According to HSE06, on the structure from r2SCAN+U, of the electrons alone, at long wavelengths, double perovskite MnNiO$_6$Sc$_2$ has a refractive index of 2.350 and a birefringence of 0.077.
At the HSE06, on the structure from r2SCAN, of the electrons alone, at long wavelengths level, O$_9$SrV$_4$ (P4/n) shows a refractive index of 1.875 and a birefringence of 0.009.
According to r2SCAN+U, of the electrons alone, at long wavelengths, GaNbO$_6$Sr$_2$ (I4/m) has a refractive index of 2.096 and a birefringence of 0.010.
Experiment gives N2OSi2 (Cmc21) a refractive index of 1.74 (at 589 nm, least principal value). At the r2SCAN, of the electrons alone, at long wavelengths level, sinoite (N$_2$OSi$_2$) shows a refractive index of 1.787 and a birefringence of 0.104.
In experiments on MnMoO4 (C2/m), the refractive index is 2.11 (mean index, strongly birefringent). At the HSE06, on the structure from r2SCAN+U, of the electrons alone, at long wavelengths level, α-MnMoO$_4$ shows a refractive index of 1.910 and a birefringence of 0.087.
At the HSE06, of the electrons alone, at long wavelengths level, CuLu$_3$O$_6$ (P$\bar{1}$) shows a refractive index of 2.156 and a birefringence of 0.392.
In the lab, BaO2 (I4/mmm) shows a refractive index of 1.85 (at 589 nm, greatest principal value). At the r2SCAN, of the electrons alone, at long wavelengths level, CaC2-type BaO$_2$ shows a refractive index of 1.832 and a birefringence of 0.069.
At the HSEsol, of the electrons alone, at long wavelengths level, Ba$_5$Nb$_4$O$_{15}$ (P$\bar{3}$m1) shows a refractive index of 2.110 and a birefringence of 0.121.